{"compound": "intermetallic Ag2In3", "space_group": "P-3m1, no. 164", "method": "r²SCAN", "crystallographic density Dx [g/cc]": 8.13, "energy above the lowest-energy combination of other phases [meV per atom]": 60, "atomisation energy per atom [eV/atom]": 2.59, "N(EF) [per eV per atom]": 0.33}
{"compound": "monoclinic scandium oxyfluoride", "space_group": "P2_1/c, no. 14", "method": "a photodiode's simulation (drift-diffusion, with HSE06's gap and AMSET on r2SCAN's bands)", "quantum efficiency at a wavelength of 193 nm [%]": 0.00}
{"compound": "iron titanium oxide (Fe4Ti2O9)", "space_group": "P1, no. 1", "method": "r2SCAN+U", "modulus of rigidity [GPa]": 72, "E [GPa]": 191}
{"compound": "titanium tin oxide (TiSn3O8)", "space_group": "Cmmm, no. 65", "method": "r²SCAN", "compression modulus [GPa]": 214}
{"compound": "indium antimonide-I", "method": "r²SCAN", "remark": "only rough, in a semimetal", "median-to-maximum ratio of the plasma frequencies along the three principal axes": 1}
{"compound": "intermetallic PrAu2In4", "space_group": "Pnma, no. 62", "method": "r²SCAN", "mean atomic volume [Å3/atom]": 23.2, "lab value": "volume = 22.42 Å³/atom (293 K, diffraction)"}
{"compound": "intermetallic La5AuIn2", "space_group": "Pbam, no. 55", "method": "r²SCAN", "modulus of rigidity [GPa]": 15, "E [GPa]": 41}
{"compound": "tantalum niobium carbide (TaNb4C4)", "space_group": "I4/m, no. 87", "system": "(001) surface plane", "method": "r2SCAN+rVV10", "electron work function [eV]": 3.81}
{"compound": "Gd4AsSe3", "space_group": "I4/mmm, no. 139", "method": "r²SCAN", "enthalpy of formation [eV/atom]": -2.00}
{"compound": "tantalum vanadium silicide (Ta2V3Si)", "space_group": "P6_3/mmc, no. 194", "system": "(11-20) surface plane", "method": "r²SCAN", "surface energy per unit area [J/m2]": 2.66}
{"compound": "Ag3F8", "space_group": "P21/c", "system": "temperature: 300, mass of: F, mass: 107.9", "method": "Boltzmann equation in r2SCAN+U, with F's mass set to 107.9", "remark": "without scattering by spins", "orientation-averaged phonon thermal conductivity at room temperature from the Boltzmann transport equation using r²SCAN+U and a modified mass for one element [W/mK]": 0.68, "largest eigenvalue of the κl tensor at room temperature (Peierls–Boltzmann equation, r2SCAN+U, mass of one species rescaled) [W/mK]": 0.99, "smallest principal value of the lattice thermal conductivity tensor at room temperature from the Boltzmann transport equation with r²SCAN+U and a modified mass for one element [W/mK]": 0.50, "κL,max/κL,min at room temperature with the mass of one element modified (r²SCAN+U, BTE)": 2.00, "average isotopically pure lattice thermal conductivity at room temperature (BTE, r2SCAN+U, atomic mass of one element modified) [W/mK]": 0.69, "r²SCAN+U phonon BTE thermal conductivity in the a direction at room temperature with a modified mass for one atomic species [W/mK]": 0.51}
{"compound": "K2GeTe4", "space_group": "P2_1/c, no. 14", "system": "(100) surface plane", "method": "r²SCAN", "ionisation energy [eV]": 4.78}